r2SCAN+rVV10 run on orthorhombic germanium monosulfide [Pnma] finished: calculated band gap = 1.29 eV [measured: band gap 1.65 eV (orthorhombic, direct)]
HSE06 run on Na3BiO3 [I-43m] finished: calculated band gap = 4.13 eV
HSE06 run on KCr3S5 [C2/m] finished: calculated band gap = 2.09 eV
r2SCAN+rVV10 run on Zn3BeSe4 [I-42m] finished: calculated band gap = 2.48 eV
HSE06 run on Cu2Al2Te3S [C2] finished: calculated band gap = 2.05 eV
HSE06 run on ilmenite-type manganese metagermanate [R-3] finished: calculated band gap = 3.63 eV
HSE06 run on LaIn3S6 [P21/m] finished: calculated band gap = 1.92 eV
HSE06 run on orthorhombic CdBaS2 [Pnma] finished: calculated band gap = 2.64 eV
G0W0 with spin-orbit coupling run on orthorhombic SbAsS3 [Pnma] finished: calculated band gap = 1.91 eV [measured: SbAsS3 (amorphous): optical gap 1.87 eV (film, 298 K, indirect allowed Tauc fit, after 532 nm laser illumination, optical transmission)]
HSE06 run on 2H-LiTaS2 [P63/mmc] finished: calculated band gap = 1.14 eV
HSE06 run on hexagonal yttrium(III) hydroxide finished: calculated band gap = 5.58 eV
HSE06 run on AgCrO4 [P-1] finished: calculated band gap = 1.89 eV
HSE06 run on monoclinic Sn5Se6 [C2/m] finished: calculated band gap = 0.00 eV
HSE06 run on NaYCl4 [P-1] finished: calculated band gap = 5.81 eV
HSE06 run on orthorhombic CaSr3S4 [Cmmm] finished: calculated band gap = 3.41 eV
HSE06 run on orthorhombic ZnCd2Se3 [Cmc2_1] finished: calculated band gap = 1.78 eV [measured: ZnCd2Se3 (alloy, P63mc): band gap 1.99 eV (295 K, photoluminescence)]
HSE06 run on tetragonal Mn2MgS4 [I4_1/amd] finished: calculated band gap = 0.93 eV
r2SCAN run on orthorhombic Co5Fe3 [Cmmm] finished: calculated band gap = 0.00 eV
HSE06 run on orthorhombic MoTiN2 [Pmmn] finished: calculated band gap = 0.00 eV
HSE06 run on double perovskite MoMgBa2O6 finished: calculated band gap = 3.46 eV [measured: band gap 2.7 eV (powder, diffuse reflectance)]
HSE06 run on A-type scandium(III) oxide finished: calculated band gap = 5.16 eV [measured: Sc2O3 (cubic, Ia-3): band gap 6.0 eV]
r2SCAN+rVV10 run on orthorhombic Ga2MgGeN4 [Pmn2_1] finished: calculated band gap = 2.81 eV
HSE06 run on monoclinic SnI2Cl2 [C2/c] finished: calculated band gap = 3.25 eV
GW (G₀W₀@HSE06) run on rhombohedral Zn2TeSe [R3m] finished: calculated band gap = 2.02 eV [measured: ZnSe0.5Te0.5 (alloy, F-43m): band gap 2.12 eV]